Calculated properties

compound, space group, system, functional, atomic volume [Å³ per atom], lab value
AlGa6O12Sc, "P1, triclinic", ε_biax = +1.5% in the (001) plane, PET-MAD-S 1.6 (machine-learned potential), 11, -
PbSiC2, P3m1, -1% biaxial strain in the (0001) plane, PBEsol, 14, -
Ga6SbBi5, Pmm2, +0.8% uniaxial strain along [100], r2SCAN, 32, -
Ga4SbP3, P-43m, -, PET-MAD-S 1.6 (machine-learned potential), 22, -
W2PtS6, P3m1, -, LDA, 17, -
Sc2SnTe4, "R-3m, rhombohedral", -, r2SCAN+rVV10, 31, -
gamma-CuI, -, at a pressure of 8 GPa, PBE+D3, 25, CuI (F-43m) at ambient pressure: volume = 29.08 Å³/atom (diffraction)
I4SSb4Se3, "Pm, monoclinic", -, PET-OMAD-S+D3(BJ) (machine-learned potential), 28, -